PET-OMAD-S+D3(BJ) (machine-learned potential) predicts that ordered InSe0.5S0.5 (P2_1/m, no. 11) has a lowest zone-center optical phonon frequency (negative if imaginary) of 31.56 1/cm.

DFT-PBE predicts that HfTiO4 (Pc) (-0.5% uniaxial strain along [100]) has an E_strain of 0.257 meV per atom and a stress along the uniaxial loading direction (positive for tension) of -1.285 GPa.

DFT (LDA) gives HgZn3S2Se2 (P3m1, no. 156) a calculated E_gap of 0.56 eV.

PET-OMAD-S (machine-learned potential) predicts that ZrTi6N7 (R-3m, no. 166) ([1-100] axis strained uniaxially by -0.75%) has an E_strain of 0.579 meV per atom and a stress along the uniaxial loading direction (positive for tension) of -2.643 GPa.

MACE-MPA-0 (machine-learned potential) gives PtP2 (C2/c) an E_form of -0.61 eV per atom.

PET-OMAD-S+D3(BJ) (machine-learned potential) gives Mg2ZnO3 (P-3m1, no. 164) a volume of 9.3 Å^3/atom.

SevenNet-l3i5 (machine-learned potential) predicts that NiAl6 (R-3m, no. 166) (-2.4% equibiaxial strain in (0001)) has an E_strain of 7.769 meV per atom and an average in-plane stress (tensile positive) of -3.827 GPa.

DFT-PBEsol gives Cs3Cu8Se6 (C2/m, no. 12) a volume of 21.6 Å^3/atom. As measured, Cs3Cu8Se6 (C2/m) has a volume of 22.98 Å³/atom (diffraction).